First-principles data

Q: What does DFT (r2SCAN) give for SnF2 (P42/mnm)?
A: The mean atomic volume is 19.0 Å^3/atom.
When SnF2 (P212121) is measured, the volume is 18.11 Å³/atom (diffraction).